Computed values

formula & symmetry & system & theory & remark & result & experiment \\
\hline
trigonal ordered In0.5Ga0.5As & P3m1 & (11-20) plane strained biaxially by -0.75% & DFT-r2SCAN & doubtful: the gap is so narrow that the bands may be crossed or inverted & computed band gap 0.08 eV & In0.5Ga0.5As (alloy, F-43m): band gap = 0.72 eV (polycrystal, 300 K, direct, n = 5e16 to 2.5e18 cm-3, photoconductivity) \\
Pt6GeSb & I4mm & - & PET-OMAD-S (machine-learned potential) & without LO-TO splitting & highest zone-center phonon 180 cm-1 & - \\
CaCdCl4 & - & sheet, +3% uniaxial strain in its plane, at right angles to a shortest lattice vector, other dimensions held & revPBE+D3 & - & computed band gap 4.06 eV & - \\
rhombohedral Sb & R-3m & -2.4% axial strain in the [0001] direction & SCAN & - & volume 29.7 Å³/atom & unstrained Sb (R-3m): volume = 29.99 Å³/atom (78 K, diffraction) \\
cubic MoCoSi & F-43m & - & DFT-r2SCAN & - & magnetic moment 0.30 μB/atom & - \\
TaNb5AsP5 & Cm & +1.5% shear strain between [001] and [010] & PET-MAD-S 1.6 (machine-learned potential) & - & energy relative to the unstrained cell 1.766 meV/atom; shear stress 2.330 GPa & - \\
cubic ordered Si0.625Ge0.375 & P-43m & (111) plane strained biaxially by -2.4% & PBE0@PBE & - & computed smallest direct gap 1.399 eV & - \\
defect chalcopyrite CdIn2Se4 & - & - & DFT-PBE & - & volume 30.0 Å³/atom & - \\
GaAl5PSb4As & Pm & -0.75% biaxial strain in the (100) plane & DFT-PBE & - & volume 27.0 Å³/atom & - \\
Ru & Fm-3m & - & optB88-vdW & - & elastic constant C44 241.5 GPa; Poisson's ratio (Hill average) 0.251; longitudinal speed of sound in a polycrystal 6.742 km/s; transverse speed of sound in a polycrystal 3.886 km/s; elastic Debye temperature 533.4 K & Ru (P63/mmc): Poisson's ratio = 0.245 (single crystal, Hill average of measured single-crystal constants), transverse speed of sound = 3.93 km/s (single crystal, 295 K), Debye temperature = 600 K (0 K); Ru (hcp, P63/mmc): longitudinal speed of sound = 6534 m/s, or 6.534 km/s \\
zinc-blende GaBi & F-43m & - & DFT-PBEsol & - & Poisson's ratio (Hill average) 0.286; longitudinal speed of sound in a polycrystal 3.088 km/s; transverse speed of sound in a polycrystal 1.691 km/s; elastic Debye temperature 177.3 K & - \\
CoZnTe2 & R3m & +1.5% uniaxial strain along [1-100] & DFT-PBEsol & - & volume 25.1 Å³/atom & - \\
wurtzite AlSb & - & - & DFT-PBEsol & - & computed band gap 0.96 eV & AlSb (phase not stated): band gap = 1.6 eV (indirect, conduction minimum near X) \\
orthorhombic BiVO4 & Cmmm & fixed BiNbO4 cell & vdW-DF-cx & without LO-TO splitting & highest zone-center phonon 630 cm-1 & unstrained BiVO4 (monoclinic fergusonite-type (scheelite-derived), C2/c): highest zone-centre phonon = 830 cm⁻¹ (single crystal, 300 K, Raman spectroscopy) \\
rhombohedral MnPd & R-3m & - & DFT-PBEsol & not the ground state & density of states at the Fermi level 0.748 states/eV per atom; spin polarisation near the Fermi level -48.08 %; largest spin moment on one atom 3.546 μB; energy relative to the CsCl type structure 144.7 meV/atom & MnPd (P4/mmm): ordered moment = 4.4 μB (for Mn, neutron diffraction) \\
ordered In0.5Ga0.5S & - & 2D form & DFT-PBEsol & - & mean in-plane Young's modulus of the sheet 64.26 N/m & - \\
Ti2Ir3Pt3B2 & P4mm & at 3 GPa & DFT-PBE & - & volume 14.4 Å³/atom & - \\
tetragonal Ba3ZrHf2O9 & P4/mmm & - & DFT-HSE06 & - & computed band gap 4.87 eV & - \\
monoclinic Ni3Al4 & C2/m & (100) plane strained biaxially by -2.4% & EAM (force field) & - & energy relative to the unstrained cell 10.23 meV/atom; mean in-plane stress, positive in tension -5.082 GPa & - \\
trigonal PdNi & P-3m1 & - & DFT-PBE & - & lowest optical phonon at the zone centre (negative if imaginary) 64.05 cm⁻¹ & - \\
BaMgS2 & R-3m & - & PET-OMAD-S+D3(BJ) (machine-learned potential) & - & bulk modulus 62 GPa & - \\
CdHgZn2S4 & P3m1 & - & DFT-PBEsol & - & elastic constant C13 47.39 GPa; elastic constant C33 127.7 GPa; elastic constant C44 19.70 GPa; Poisson's ratio (Hill average) 0.348; longitudinal speed of sound in a polycrystal 4.263 km/s; transverse speed of sound in a polycrystal 2.057 km/s & - \\
HfSeO & - & sheet, +0.5% biaxial strain in its plane & DFT-r2SCAN & doubtful & ionization potential 3.84 eV & - \\
AgCu3O2 & R-3m & - & SevenNet-0 (machine-learned potential) & - & elastic constant C44 4.19 GPa; Poisson's ratio (Hill average) 0.431; longitudinal speed of sound in a polycrystal 3.777 km/s; transverse speed of sound in a polycrystal 1.316 km/s; elastic Debye temperature 184.6 K & - \\